DFT results

With r²SCAN, we obtain for BaSr₃H₄N₄ (Imm2) a formation energy from the elements of -0.79 eV per atom.
Calculations on HfTa₅C₆ (P3̄m1) with r²SCAN yield a mass density of 14.14 g cm⁻³, a mean NN distance of 2.237 Å, a cell length a of 3.174 Å, a length of lattice vector c of 15.55 Å and an average nearest-neighbor distance at the 6-coordinate Hf site of 2.290 Å.
Calculations on Rb4Au4Se2TeS (Imm2) with GGA-PBEsol yield a mean electronic dielectric constant ε∞ of 4.962 and a n∞ (orientational average) of 2.228.
With GGA-PBEsol, we obtain for WRh₄ (I4/mmm) (remark: without LO-TO splitting) a highest phonon wavenumber at q = 0 (without LO–TO splitting) of 243 cm^-1.
With r2SCAN+D3(BJ), we obtain for Cd6ZrO8 (Fm-3m) a minimum optical phonon frequency ω_min at the Γ point (imaginary modes negative) of 56.85 cm^-1 and a Δn (ne − no) of 0.000.
Calculations on Pb₃Sn₃S₄Se₂ (P3m1) with mBEEF (remark: doubtful: it includes the strain energy of another functional's geometry) yield a formation energy from the elements of -0.42 eV per atom.
Calculations on Mg₂Ga₂Se₅ (P3̄m1) with r2SCAN+D3(BJ) yield a reciprocal of the direction-averaged inverse hole effective mass of 0.628 m_0.
Calculations on Sr₃V₂O₈ (R3̄m) with DD-RSH-CAM yield a calculated bandgap of 7.23 eV. When it is measured, the band gap is 3.75 eV (powder, UV-vis diffuse reflectance).
Calculations on Si₂Ge₃C (Cm) with GAM yield a density of states N(E) averaged over approximately EF ± 0.2 eV of 0.070 states/eV per atom.
Calculations on HfCuPd₃Zn (R3m) (on the lattice of HfMn3CuZn) with HSE yield a minimum optical phonon frequency ω_min at the Γ point (imaginary modes negative) of -128.8 cm^-1.
Calculations on TiSe (P-6m2) with HSE yield a max. Γ phonon freq. (computed cell) of 318.0 cm^-1.
Calculations on KNaIn₂Si₂ (P4mm) with optB86b-vdW yield a density of states N(E) averaged over approximately EF ± 0.2 eV of 0.190 states/eV per atom.
With GGA-PBEsol, we obtain for ZnGa3Si4 (Imm2) (on the lattice of ZnGa3Al4) a calculated bandgap of 0.00 eV.
With PBEsol+D3, we obtain for 3R-InSe (+3% shear strain between [1-100] and [0001]) a calculated lowest direct band-gap energy E_dir of 0.210 eV. In experiments on unstrained InSe (rhombohedral, R3m), the smallest direct gap is 1.35 eV.
Calculations on ZrTaNb₂Ge₂ (P4mm) with GGA-PBEsol yield an atomic volume of 17.4 A^3/atom.
Calculations on YLuO₃ (Pnma) with r²SCAN yield a minimum optical phonon frequency ω_min at the Γ point (imaginary modes negative) of -59.71 cm^-1, a mean electronic dielectric constant ε∞ of 4.135 and a n∞ (orientational average) of 2.033.
Calculations on Ca2MoO5 (C2) (at 9 GPa) with SCAN yield a calculated lowest direct band-gap energy E_dir of 3.556 eV.
Calculations on Lu₃Zn₂Ga (P4/mmm) with r2SCAN+D3(BJ)-ATM yield a formation energy from the elements of -0.47 eV per atom.
With BEEF-vdW, we obtain for Rb₂Ag₂TiSe₄ (C222) a bulk modulus B of 20 GPa.
With DD-PBE0, we obtain for Ca4SeTe3 (Cmmm) a calculated bandgap of 2.54 eV.
Calculations on Mg₂ScPd₂ (C2/m) with GGA-PBEsol yield a formation energy from the elements of -0.61 eV per atom.
Calculations on YScInN₃ (I4mm) (+0.8% biaxial strain in the (001) plane) with DSH yield a calculated bandgap of 1.91 eV.
Calculations on YSi₂ (P6/mmm) (+0.8% uniaxial strain along [0001]) with LDA yield a density of states N(E) averaged over approximately EF ± 0.2 eV of 0.567 states/eV per atom, an average vF of 7.086 10⁵ m/s, a strain energy of 0.596 meV atom⁻¹ and a uniaxial normal stress (compression negative) of 1.004 GPa.
With r2SCAN+D3(BJ), we obtain for PtSSe (P3m1) (remark: doubtful: the gap is so narrow that the bands may be crossed or inverted) a calculated bandgap of 0.14 eV.